DFT results

Mg4O8SiTi (F-43m) was studied in PBEsol, where its static dielectric constant equals 8.9.
ordered PtReSe0.5Te3.5 (P3m1) was studied in LDA (remark: doubtful: it includes the strain energy of another functional's geometry), where its formation energy equals 0.12 eV per atom.
Within rigid-ion Morse (force field), O8Sn3Zn2 (P6_3mc) ((0001) in-plane biaxial strain of -2%) is found to have an energy relative to the unstrained cell of 10.25 meV/atom and a mean in-plane stress, positive in tension of -6.944 GPa.
Within LDA, titanium disilicide (TiSi2) (Fm-3m) (remark: doubtful: it includes the strain energy of another functional's geometry) is found to have an energy relative to the Fddd structure of 750.5 meV/atom.
Within PBEsol, Pd3Pt (P-6m2) (under 2 GPa) (remark: doubtful) is found to have a density of states at the Fermi level of 2.156 states/eV per atom.
Pt2Pd2GeSi (Pmmm) was studied in SCAN, where its volume equals 15.6 Å³ per atom.
In experiments on Ba0.5Sr0.5TiO3 (alloy, Pm-3m), the smallest direct gap is 3.96 eV (film, optical transmittance). Within GW (G0W0 from PBE), ordered Ba0.5Sr0.5TiO3 (P4/mmm) is found to have a computed smallest direct gap of 3.337 eV.
A sheet of Bi2Te3 was studied in revPBE+D3, where its electron affinity equals 4.25 eV.
Within PBEsol, lithium aluminum disulfide (LiAlS2) (P3m1) (remark: doubtful) is found to have a volume of 19.5 Å³ per atom.
Mo6PbS8 Chevrel phase ((0001) in-plane biaxial strain of +1.5%) was studied in PBEsol, where its energy relative to the unstrained cell equals 3.230 meV/atom and its mean in-plane stress, positive in tension equals 1.909 GPa.
GeO6SiSn (P2) was studied in PBE, where its mean electron effective mass equals 0.53 electron masses.
When AlSb (F-43m) is measured, the smallest direct gap is 2.22 eV. aluminium antimonide (AlSb) was studied in LDA, where its computed smallest direct gap equals 1.517 eV.
layered perovskite Sr2RuO4 (I4/mmm) (-2.4% biaxial strain in the (001) plane, other dimensions held) was studied in PBE, where its mean distance to the nearest neighbour equals 2.109 Å, its shortest distance from Ru to its first shell of neighbours equals 1.894 Å and its longest distance from Ru to its first shell of neighbours equals 2.103 Å.
Within PBE, AgMo5 (P2/m) (uniaxial strain ε = -1% along [001]) is found to have a longest distance from Ag to its first shell of neighbours of 3.264 Å and a mean transverse strain of 0.364 %.
AgCu3In2 (Amm2) ((001) in-plane biaxial strain of -1.2%) was studied in PBEsol, where its lattice constant a equals 4.526 Å, its lattice constant b equals 4.549 Å, its lattice constant c equals 9.005 Å, its density equals 9.461 g/cm³, its mean distance to the nearest neighbour equals 2.644 Å and its shortest distance from Ag to its first shell of neighbours equals 2.607 Å.
W2SeTe3 (P-6m2) (P3m1 order with 0% unlike pairs) was studied in rVV10 (remark: doubtful: the gap is so narrow that the bands may be inverted), where its mean electron effective mass equals 0.48 electron masses.